First-principles data

## β-Sn, -3.6% axial strain in the [100] direction
TM results
cell volume per atom: 26.1 Å³/atom
lab value: unstrained Sn (I41/amd): volume 27.05 Å³/atom (diffraction)

## Y4Al3GaO12 in P-1
DFT-PBEsol results
K$_0$: 201 GPa

## ordered Ta$_{0.5}$Nb$_{0.5}$VO$_5$ in Amm2
LDA+U results
electron effective mass: 1.07 m_e

## TaSnS2Se2 in C2/m
r2SCAN+rVV10 results
density of electronic states g(E) within roughly 0.4 eV on either side of the Fermi level: 0.304 states/eV per atom

## CaTiSb$_2$ in R3m
MACE-MPA-0 (machine-learned potential) results
heat of formation: -0.62 eV/atom

## Eu2Fe4AsP3 in Amm2, on the lattice of Eu2Pd4AsP3
HSEsol results
remark: doubtful: the cells may be in different spin or electronic states, so their differences needn't come from the stated change
density of electronic states g(E) within roughly 0.2 eV on either side of the Fermi level: 0.231 states/eV per atom
degree of spin polarisation around E$_F$: 29.12 %

## CsY$_2$TlS$_4$ in P$\bar{6}$m2
B3PW91 results
computed VBM–CBM gap: 3.17 eV

## rhombohedral Bi2Te3 in R-3m, -1.5% uniaxial strain along [11-20]
r2SCAN+D3(BJ) results
c: 31.57 Å
density: 7.646 g/cm3
mean nearest-neighbour distance: 3.090 Å
minimum first-shell distance around Bi: 3.051 Å
maximum first-shell Bi–neighbour separation r$_{max}$: 3.252 Å
mean transverse strain ε$_{trans}$: 0.503 %
lab value: unstrained Bi2Te3 (hexagonal, R-3m): density 7.74 g/cm³ (298 K); unstrained Bi2Te3 (trigonal, layered, R-3m): a = 4.38, c = 30.36 Å

## LuLaN$_2$ in R$\bar{3}$m
SevenNet-l3i5 (machine-learned potential) results
single-crystal elastic constant C44: 67.38 GPa
polycrystalline Poisson's ratio ν (Hill average): 0.273
longitudinal sound velocity v$_l$ (polycrystalline): 5.216 km s⁻¹
transverse acoustic velocity v$_T$ in polycrystalline form: 2.913 km s⁻¹
Θ$_D$ (elastic): 383.9 K

## Ta2PtTi3 in R-3m
r2SCAN+SOC results
heat of formation: -0.38 eV/atom

## TiNb$_2$Mo$_3$ in Cmm2
DFT-r2SCAN results
remark: without LO-TO splitting
top zone-centre optical mode: 252 1/cm

## ordered Rh$_5$Zn$_{0.5}$Cd$_{0.5}$ in I4/mmm
PET-OMat-S (machine-learned potential) results
VRH shear modulus G: 99.33 GPa
polycrystalline Young's modulus (Hill): 256.1 GPa
highest Gamma-point phonon wavenumber of the calculated cell: 218.5 1/cm
alloy formation enthalpy from the P4/mmm parent compounds Rh$_5$Zn and Rh$_5$Cd: 9.843 meV atom⁻¹
polycrystalline Poisson's ratio ν (Hill average): 0.289
longitudinal sound velocity v$_l$ (polycrystalline): 5.398 km s⁻¹